Simulation summary

We ran vdW-DF2 on V4Se3S5 (Cm) and found that its formation energy is -0.9 eV per atom.

We ran TASK on In3GaSe6 (R3) and found that its calculated energy band gap is 0.2 eV.

When TlPbRbBr$_6$ (P312, trigonal) is calculated with r2SCAN+rVV10, the volume is 38 Å3/atom.

When AlIn$_3$N$_3$Sb (Cm, monoclinic) is calculated with optB86b-vdW, the electronic DOS in a window of about ±0.2 eV centered on the Fermi energy is 0.053 states/eV per atom.

When Zn$_3$MgHg$_2$S$_6$ (Cm, monoclinic) (shear strain of +4.5% between the [001] and [010] directions) is calculated with N12, the calculated minimum direct band gap is 1.052 eV.

We ran HSE06 on Si$_7$C (Pmm2, orthorhombic) (in the Ge$_7$C lattice) and found that its calculated energy band gap is 0.4 eV.

When ordered Al$_{0.75}$Ga$_{0.25}$P (Amm2, orthorhombic) is calculated with PBEsol, the static dielectric constant ε$_0$ is 11.

We ran HSE06 on monoclinic wolframite-type CuWO4 (P2/c) (remark: not the ground state) and found that its volume is 11 Å3/atom. As measured, CuWO4 (P-1) has a volume of 11.02 Å³/atom (diffraction).

We ran optB88-vdW on LaIr (C2/m) and found that its electronic DOS in a window of about ±0.4 eV centered on the Fermi energy is 0.979 states/eV per atom.

We ran r2SCAN+D4 on ordered InTe$_{0.5}$S$_{0.5}$ (Pmn2$_1$, orthorhombic) and found that its average high-frequency dielectric constant is 9.776 and its long-wavelength index of refraction (isotropic average) is 3.127.

When ordered Bi$_2$Se$_{0.5}$Te$_{2.5}$ (R-3m, rhombohedral) (uniaxial [1-100] strain of -1.6%) is calculated with r2SCAN, the calculated minimum direct band gap is 0.588 eV.

When purple plague (AuAl2) (Fm-3m) (-1% biaxial strain in the (111) plane) is calculated with PBEsol, the electronic DOS in a window of about ±0.2 eV centered on the Fermi energy is 0.301 states/eV per atom, the Fermi velocity averaged over the Fermi surface is 10.84 10⁵ m/s, the strain energy per atom is 1.992 meV/atom and the average of the two in-plane principal stresses (tension taken as positive) is -1.736 GPa.